First-principles data

We ran optB86b-vdW on PbCd3SeS3 (space group Cm) (remark: doubtful: it includes the strain energy of another functional's geometry) and found that its heat of formation is -0.58 eV atom⁻¹.
When the (110) surface of Ta2Ru3IrAl2 (space group P4mm) (6.5 Å film) is calculated with DFT (r2SCAN), the surface energy γ is 2.32 J/m^2.
When the (11-20) Mg2CdZn2Se5 surface (space group R3m) (4.1 Å thick layer) is calculated with DFT (r2SCAN), the valence band maximum below the vacuum level is 6.01 eV.
When the (110) Ta3Mo3C4 surface (space group P4mm) (8.8 Å thick layer) is calculated with r2SCAN+SOC, the density of states within about 0.2 eV of the Fermi energy is 0.468 states/eV per atom.
When Ca_i× in Ca6Ag16N (space group Im-3m) (46-site supercell, all Δμ = 0 relative to the elemental phases) is calculated with DFT (LDA) (remark: doubtful: it includes the strain energy of another functional's geometry), the defect formation energy is 1.60 eV.
We ran DFT (r2SCAN) on HfZrGe2O8 (space group Imm2) and found that its calculated electronic band gap is 2.65 eV.
When V_As× (4-fold site) in KMg2Cd2As3 (space group R-3m) (32 atoms/cell) is calculated with TASK (remark: doubtful: the moment doesn't fit the electron count, so bands are partly filled on this k-mesh), the total magnetic moment per cell is 0.780 Bohr magnetons and the maximum site-projected spin moment is 0.069 Bohr magnetons.
When Co4RhNiAl6 (space group Imm2) is calculated with HISS (remark: doubtful), the formation energy referenced to the Immm phases of Rh5NiAl6 and Co5NiAl6 is -35.52 meV/atom.
We ran mBJ on SrAl2S2Se2 (space group Cccm) and found that its harmonic average of the effective mass of holes over crystal directions is 0.914 m_e.
We ran r2SCAN+SOC on Sc4Te4Se (space group C2/m) (remark: doubtful: it includes the strain energy of another functional's geometry) and found that its heat of formation is -1.51 eV atom⁻¹.
We ran DFT (r2SCAN) on a neutral V-on-In antisite in V6MnIn (space group Pm-3) (32-atom cell, from the pure elements) and found that its defect formation energy is -0.83 eV.
When W_Al× in W5AlN6 (space group P3m1) (48 atoms/cell) is calculated with DFT (r2SCAN), the density of states within about 0.4 eV of the Fermi energy is 0.493 states/eV per atom.
When the (11-20) MgCd2STe2 surface (space group P3m1) (6.6 Å thick layer) is calculated with HSEsol, the calculated smallest valence-to-conduction band gap at the same k-point is 2.555 eV.
When CaY2ZrO6 (space group R3) is calculated with DFT (r2SCAN), the a is 5.707 Å and the lattice parameter c is 14.95 Å.
When Re substituting for Mn in BaMnRhP2 (space group I-4m2) (1 in 5) is calculated with HSEsol, the density of states within about 0.4 eV of the Fermi energy is 0.315 states/eV per atom.
When Ag_Y× in Ca3Y3AgS8 (space group R-3m) (30-site supercell, all Δμ = 0 relative to the elemental phases) is calculated with SCAN+rVV10 (remark: doubtful: it includes the strain energy of another functional's geometry), the defect formation energy is 5.66 eV.
We ran DFT (r2SCAN) on P_C in Y2CS (space group R-3m) (1/7 substitution) and found that its a is 3.760 Å, its lattice parameter c is 19.09 Å, its mean distance between the dopant and its 6 nearest neighbours is 2.717 Å and its volume change per atom is 2.266 %.
We ran MACE-MPA-0 (machine-learned potential) on H_i× in Y2Co4Si3P (space group P4mm) (40-site supercell, all Δμ = 0 relative to the elemental phases) and found that its defect formation energy is 0.16 eV.
When the (100) PtPd2Ag6 surface (space group C2/m) (4.2 Å thick layer) is calculated with DFT-PBEsol, the E_vac − EF is 4.52 eV.
We ran MS0 on Rh_Ru in double perovskite NaLa2RuO6 (1/4 substitution) (remark: not the ground state; doubtful: it includes the strain energy of another functional's geometry) and found that its ΔE_sub is 1.48 eV.
We ran DFT (r2SCAN) on CoNi3Si4 (space group Pmc21) and found that its calculated electronic band gap is 0.00 eV.
We ran DFT-PBEsol on GeS2 (space group Fdd2) and found that its a is 10.99 Å, its cell length b is 22.55 Å and its lattice parameter c is 7.986 Å. In experiments on it, a = 11.66, b = 22.34, c = 6.86 Å (diffraction, on the paper's own axes).
We ran DFT-PBEsol on As_Ga× (site 3 of 7) in Ga7AlAs8 (space group Cm) (48 atoms/cell) and found that its average nearest-neighbor outward relaxation at the defect site is 0.128 Å and its maximum host-atom displacement is 0.145 Å.
When the (11-20) surface of Hf2CSb (space group R-3m) (8.5 Å film) is calculated with SOGGA (remark: doubtful: it includes the strain energy of another functional's geometry), the surface energy γ is 2.09 J/m^2.